According to r²SCAN+rVV10, CsYZnSe$_{3}$ (Cmcm, orthorhombic) (no spin) has a mean atomic volume of 29.6 Å³ per atom. When CsYZnSe3 (Cmcm) is measured, the volume is 29.82 Å³/atom (153 K, diffraction). At the r²SCAN level, the (11-20) face of Rh$_{3}$In$_{6}$Sn (R-3m, rhombohedral) (another cut) shows a specific surface energy of 0.97 J m-2. At the r²SCAN+rVV10 level, Sr3Al2O5Cl2 (I4/mmm) shows a heat of formation of -3.22 eV atom⁻¹. At the HSE (33% exact exchange) defect energies in mass action level, a crystal of SnSe grown at anion share 1 and a temperature of 575 °C, with sodium doping of 10^19.55 per cm³ (remark: in holes, at the solubility limit) shows a log10 of the doping limit per cubic centimeter of 19.84. According to r²SCAN, In$_{4}$Si$_{3}$O$_{8}$ (C2, monoclinic) has a magnetic moment of 0.00 Bohr magnetons per atom. According to r²SCAN+rVV10, the (111) face of AuBe5-type ZrCu$_{5}$ has a specific surface energy of 2.03 J m-2. According to r²SCAN, TmAuSi (P-6m2) (remark: 4f levels left out) has a calculated energy band gap of 0.00 eV. According to r²SCAN+rVV10, Hg$_{2}$CdF$_{6}$ (I4/mmm, tetragonal) has a mass per unit volume of 8.49 g cm⁻³, a decomposition energy ΔE$_{d}$ (compound minus competing phases) of 2 meV per atom and a crystal binding energy relative to isolated atoms of 2.85 eV atom⁻¹.